Calculated properties

r²SCAN gives MoO3·H2O (P21) a mean atomic volume of 10.4 Å3/atom.
In the lab, Ca(ClO2)2 (Ccce) shows a volume of 14.84 Å³/atom (293 K, diffraction). r²SCAN predicts that Ca(ClO2)2 (calcium chlorite) (Ccce) has a mean atomic volume of 14.7 Å3/atom.
r²SCAN gives the lithium magnesium silicide Li4Mg4Si3 (Immm) a mean atomic volume of 17.6 Å3/atom.
r²SCAN gives SrRu2As2 (I4/mmm) a mean atomic volume of 19.9 Å3/atom.
PBE predicts that RhAsO (Pca21) has a mean atomic volume of 13.6 Å3/atom.
r2SCAN+rVV10 predicts that HgZnGeSe4 (I-4) has a mean atomic volume of 25.0 Å3/atom.
r2SCAN+rVV10 gives Zr5Sn3 intermetallic (P63/mcm) a mean atomic volume of 22.6 Å3/atom.
r2SCAN+rVV10 predicts that the potassium lithium mercury sulfide KLiHgS2 (P3m1) has a mean atomic volume of 23.1 Å3/atom.